At the PBEsol level, trigonal LuAgZnP2 (P3m1, trigonal) (uniaxial [0001] strain of -1%) shows an average transverse strain of 0.263 %. At the PBE level, Re2Cr (P-3m1) shows a lattice constant a of 2.728 Å, a cell length c of 6.561 Å, a D_calc of 16.67 g/cm³, a mean nearest-neighbour distance of 2.653 Å, a shortest Cr–neighbor distance in the first coordination shell of 2.653 Å and a longest Cr bond length in the first coordination shell of 2.728 Å. According to MACE-MPA-0 (machine-learned potential), trigonal GaIn2 (P-3m1, trigonal) has a volume per atom of 24.6 Å³/atom. According to PBEsol+D3(BJ), trigonal Ga2AlP2As (P3m1, trigonal) (under biaxial strain of -1.2% in the (0001) plane) has a computed E_g of 1.20 eV. According to rev-vdW-DF2, orthorhombic ordered Mo0.25W0.75Te2 (Imm2, orthorhombic) (uniaxial [001] strain of -2.25%) has a computed E_g of 0.71 eV. At the LDA level, rhombohedral ordered Sc0.8Ga0.2N (R-3m, rhombohedral) shows a formation energy from the elements of -1.99 eV/atom. At the PBE level, SiGe (P-6m2) shows a computed direct band gap of 0.188 eV. According to r2SCAN, orthorhombic LiGaBr4 (Cmmm, orthorhombic) (remark: doubtful: it includes the strain energy of another functional's geometry) has a formation energy from the elements of -1.23 eV/atom. At the PBE+D3(BJ) level, Ag2Ga2Se3Te (P3m1) shows a volume per atom of 27.3 Å³/atom. According to PBEsol, BaCaZr2O6 (P4/mmm) (on the lattice of BaSrZr2O6) has a computed direct band gap of 3.464 eV. At the PET-OMat-S (machine-learned potential) level, rhombohedral AgCu3Ni2Sn2 (R3m, rhombohedral) shows a shear modulus (VRH average) of 18.30 GPa, a Hill-averaged Young's modulus of 52.24 GPa, a c11 of 175.1 GPa, a c12 of 103.8 GPa, a c13 of 84.34 GPa and a c33 of 185.2 GPa. At the LDA level, monoclinic ordered YSc0.5In0.5N2 (C2/m, monoclinic) (uniaxial [001] strain of +2.4%) shows a computed E_g of 0.76 eV. According to EAM (force field), orthorhombic FePtPdNi (Cmmm, orthorhombic) (under biaxial strain of +1.5% in the (001) plane) has an elastic strain energy of 4.699 meV per atom and a ⟨σ_∥⟩ (tension positive) of 3.915 GPa. According to PBEsol+D3, Rb4HCl3 (P4/mmm) (-1.5% biaxial strain in the (100) plane, other dimensions held) has an elastic strain energy of 1.725 meV per atom and a ⟨σ_∥⟩ (tension positive) of -0.569 GPa. At the PBEsol level, monoclinic NiAg3Al3 (Cm, monoclinic) shows a formation energy from the elements of -0.22 eV/atom. According to PET-MAD-S 1.6 (machine-learned potential), trigonal W2MoN3 (P3m1, trigonal) has a wavenumber of the lowest-lying optical phonon at the Brillouin zone centre (negative if imaginary) of 30.29 cm^-1. In experiments on PbSnO3 (Fd-3m) at ambient pressure, the band gap is 2.8 eV (powder, UV-vis diffuse reflectance). At the PBEsol level, cubic perovskite PbSnO3 (Pm-3m) (at 9 GPa) shows a computed E_g of 1.67 eV. At the PBE+D3(BJ) level, rhombohedral ordered GaSe0.5S0.5 (R3m, rhombohedral) ([1-100], [0001] shear strain component = +3.38%) shows a mean nearest-neighbour distance of 2.407 Å, a shortest S–neighbor distance in the first coordination shell of 2.370 Å and a longest S bond length in the first coordination shell of 2.373 Å. At the r2SCAN+D3(BJ) level, monoclinic In3Ga3S2Se4 (Cm, monoclinic) (uniaxial [100] strain of -3%) shows an electron effective mass m* of 0.15 m0. At the revPBE level, tetragonal BaPbZr2O6 (P4/mmm, tetragonal) (uniaxial [110] strain of -3%) shows a volume per atom of 15.0 Å³/atom. According to r2SCAN, tetragonal GdFe4Al8 (I4/mmm, tetragonal) (-2.4% (001) biaxial strain, out-of-plane dimension fixed) has a density of electronic states g(E) within roughly 0.4 eV on either side of the Fermi level of 0.467 states/eV per atom, a spin polarisation near the Fermi level of -38.84 % and a maximum local spin moment of 6.960 μB. At the HSEsol level, trigonal Cu2CdSnO4 (P-3m1, trigonal) (20 GPa) shows a computed E_g of 0.00 eV. At the PBEsol level, cubic Ag6SbAsO8 (P23, cubic) shows a formation energy from the elements of -0.53 eV/atom. At the r2SCAN level, orthorhombic ReSSe (Imm2, orthorhombic) shows a density of electronic states g(E) within roughly 0.4 eV on either side of the Fermi level of 0.411 states/eV per atom, a spin polarisation near the Fermi level of 29.16 % and a maximum local spin moment of 0.777 μB. At the r2SCAN level, rhombohedral AgSbTi2O6 (R3, rhombohedral) shows an electron effective mass m* of 1.40 m0. At the PET-MAD-S 1.6+D3(BJ) (machine-learned potential) level, SnZn4S3Se2 (R3m) shows a formation energy from the elements of -0.79 eV/atom. According to r2SCAN, cubic In2Ge2O7 (Fd-3m, cubic) has an electron effective mass m* of 0.22 m0. According to PBEsol, cubic CrS2 (Fd-3m, cubic) (NM calculation) has a volume per atom of 14.8 Å³/atom. According to PBEsol, a sheet of Ge2SSe has a CBM depth below vacuum of 3.39 eV. At the rev-vdW-DF2 level, trigonal MoSeTe (P-3m1, trigonal) shows a lattice constant a of 3.421 Å, a cell length c of 13.62 Å, a D_calc of 7.281 g/cm³, a mean nearest-neighbour distance of 2.607 Å, a shortest Mo–neighbor distance in the first coordination shell of 2.550 Å and a longest Mo bond length in the first coordination shell of 2.721 Å. At the MACE-MPA-0 (machine-learned potential) level, tetragonal NbTaCSi (P4/mmm, tetragonal) shows a volume per atom of 13.9 Å³/atom. According to LDA, cubic CaZrO3 (lattice parameters set to SrZrO3 values) (remark: doubtful) has a directional harmonic mean hole mass ⟨1/m_h*⟩⁻¹ of 1.248 m0.